{"formula": "ordered In0.5Al0.5N(11-20) surface", "sg": "R3m", "case": "slab thickness = 6.6 Å", "xc": "PBEsol", "ionization potential [eV]": 5.34}
{"formula": "rocksalt yttrium nitride", "sg": "Fm-3m", "case": "neutral Li interstitial (Li_i), 32 atoms/cell", "xc": "AM05", "remark": "doubtful", "net spin magnetisation per cell [μ_B]": 0.002, "largest on-site spin moment [μ_B]": 0.000}
{"formula": "palladium silicide (Pd2Si)", "sg": "I4/mmm", "case": "Pt incorporated on the Pd sublattice (Pt_Pd), +1.5% (001) epitaxial strain, dopant fraction 1/16", "xc": "PBEsol", "cell length a [Å]": 4.062, "cell length c [Å]": 5.541, "⟨dNN⟩ (dopant site, 10-fold coordination) [Å]": 2.686, "ΔV/V (per-atom volumes) [%]": 0.106}
{"formula": "epsilon-ditungsten carbide", "case": "neutral W self-interstitial (W_i), 27-atom simulation cell, C-rich chemical potentials", "xc": "PBEsol", "E_form [eV]": 6.82}
{"formula": "ordered Ga0.5Al0.5N(11-20) surface", "sg": "P3m1", "case": "slab thickness = 6.3 Å", "xc": "PBE", "ionization potential [eV]": 5.83}
{"formula": "BPC2", "case": "slab cut parallel to the (110) plane, thickness ≈ 11 Å, indexed as {112} in the underlying tetragonal cell, Ga substituted for the outermost B", "xc": "PBEsol", "ionization potential [eV]": 4.89}
{"formula": "In4Al2As3Sb3", "sg": "Cm", "xc": "PET-MAD-S 1.6 (machine-learned potential)", "formation energy per atom [eV atom⁻¹]": -0.31}
{"formula": "AuCuSn2(010) surface", "sg": "Imm2", "case": "slab thickness = 16.0 Å", "xc": "PW91", "remark": "doubtful: it includes the strain energy of another functional's geometry", "surface energy per unit area [J/m^2]": 1.06}
{"formula": "BiSbS3", "sg": "Cm", "case": "two-dimensional (2D) nanosheet, 1 monolayer", "xc": "r²SCAN+D3(BJ)", "calculated smallest direct gap [eV]": 1.629}
{"formula": "Zr3Al", "sg": "Pm-3m", "case": "(111) surface, 5.1 Å film", "xc": "r2SCAN", "vacuum work function [eV]": 4.05}
{"formula": "tantalum (Ta)", "case": "slab cut parallel to the (111) plane, ~10 Å thick, outermost Ta replaced by Au", "xc": "PBE", "average DOS within approximately ±0.2 eV of the Fermi level [states/eV per atom]": 1.173}
{"formula": "marcasite-type OsP2", "sg": "Pnnm", "case": "(010) surface, 5.9 Å film", "xc": "HSE06", "electron affinity [eV]": 4.67}
{"formula": "PtSeTe", "sg": "P3m1", "xc": "PBEsol", "cell length a [Å]": 3.920, "cell length c [Å]": 4.915, "density [g/cm^3]": 10.20, "mean nearest-neighbour distance [Å]": 2.601, "minimum interatomic distance [Å]": 2.572}
{"formula": "L10 MgIn(110) surface", "case": "slab thickness = 18.3 Å", "xc": "PBEsol", "average DOS within approximately ±0.2 eV of the Fermi level [states/eV per atom]": 0.424}
{"formula": "ZnSiSb2", "sg": "R3m", "case": "neutral F interstitial (F_i), 28 atoms/cell", "xc": "PBE", "average DOS within approximately ±0.4 eV of the Fermi level [states/eV per atom]": 0.209}
{"formula": "Ca2In", "sg": "Pnma", "xc": "PET-OMAD-S (machine-learned potential)", "cell volume per atom [Å³ per atom]": 30.7, "lab value": "volume = 32.53 Å³/atom (diffraction)"}